| formula | symmetry | case | expt. | functional | remark | theoretical minimum direct band gap [eV] |
|---|---|---|---|---|---|---|
| AlBAs2 | R3m | ε = +3.6% along [1-100], all other strain components zero | - | HSE06@PBE | - | 0.842 |
| CdBe4SSe4 | Imm2 | - | - | r²SCAN+SOC | - | 2.827 |
| Al2GaInAs3Sb | P21 | external pressure of 6 GPa | - | GGA-PBEsol | - | 0.827 |
| SnHfO4 | P-4m2 | - | - | MS2 | - | 2.422 |
| TlSe-type TlInTe2 | I4/mcm | - | - | HSE06@PBE | - | 0.795 |
| marcasite RuP2 | - | ε = +3% along [100], all other strain components zero | - | GW (G0W0 from PBE) | - | 1.300 |
| GeSiO4 | Cmmm | +0.8% (001) biaxial strain | - | HSE06@PBE | - | 4.531 |
| Zr2O3S | Pmm2 | +1% biaxial strain in the (001) plane | - | GGA-PBE | - | 2.003 |
| Al2YLaO6 | P4/mmm | sheared by +1.5% between the [110] and [001] axes | - | HSE06@PBE | - | 5.021 |
| TiSrO3 | P4mm | - | TiSrO3 (cubic perovskite, Pm-3m): smallest direct gap = 3.75 eV | LDA | - | 2.140 |
| PtTlCsCl3Br3 | R3m | - | - | LDA | - | 1.051 |
| HfSSe | P-3m1 | - | - | LDA | doubtful: the gap is so narrow that the bands may be crossed or inverted | 0.919 |
| AlYO3 | R-3c | - | - | PBE0@PBE | - | 7.818 |
| GeS2 | P42/nmc | -1.5% biaxial strain in the (001) plane | - | HSE06@PBE | - | 2.475 |
| ZnMg3S4 | Pm-3m | -0.75% (001) biaxial strain | - | r²SCAN0 | doubtful: the step to a band edge, which was taken from another method's bands, may not hold here | 2.427 |
| alpha-GeSe | Pnma | +2% biaxial strain in the (100) plane, other dimensions held | unstrained GeSe (Pnma): smallest direct gap = 1.15 eV (single crystal, room-temperature absorption) | HSE06@PBE | - | 1.522 |
| rutile TiO2 | P42/mnm | -1% (001) biaxial strain | unstrained TiO2 (rutile, P42/mnm): smallest direct gap = 3.2 eV | WC | - | 1.836 |
| AlGa4InP6 | R3 | +2% (0001) biaxial strain | - | HSE06@PBE | - | 1.730 |
| CdMgSTe | P3m1 | +3% (0001) biaxial strain, out-of-plane dimension fixed | - | HSE | - | 1.482 |
| beta-BiI | - | - | band gap = 0.14 eV (ARPES on cleaved) | HSE06@PBE | - | 0.919 |
| SnHf3O8 | Pmm2 | - | - | HSE06@PBE | - | 4.274 |
| YAl7N8 | P4/mmm | - | - | r²SCAN | - | 0.890 |
| NbTaN2 | Imm2 | +3% (001) biaxial strain, out-of-plane dimension fixed | - | HSE06@PBE | - | 1.032 |
| GaSbSeTe2 | - | sheet | - | GGA-PBE | - | 0.820 |
| TiCaO3 | R3m | - | TiCaO3 (orthorhombic perovskite, Pnma): smallest direct gap = 3.5 eV (Gamma-Gamma, approximate) | GW (G0W0 from PBE) | - | 4.651 |
| W2Se3Te | - | sheet, +2.25% uniaxial strain in its plane, at right angles to a shortest lattice vector, other dimensions held | - | PBE0@PBE | - | 2.380 |
| SnSi5C6 | Cm | +2.4% biaxial strain in the (001) plane | - | HSE06@PBE | - | 2.049 |
| 6H-SiC | - | initially P63mc, polymorph 1 | SiC (3C, F-43m): smallest direct gap = 6.0 eV (298 K) | r²SCAN | - | 3.555 |
| InS | P-6m2 | - | InS (Pnnm): smallest direct gap = 2.44 eV (single crystal, 300 K, optical measurements) | HSE06+D3(BJ) | - | 1.703 |
| GaIn3S6 | R3 | - | - | GW (G0W0 from PBEsol) | - | 0.887 |
| Se | P3121 | +2% biaxial strain in the (0001) plane | unstrained Se (P3221): smallest direct gap = 1.95 eV (at an unstated temperature) | HSE | - | 1.427 |
| Sn3ZnO4 | I4mm | ε = +2% along [001], all other strain components zero | - | HSEsol | doubtful: the k-points may have missed a band edge, or a crossing of bands | 2.683 |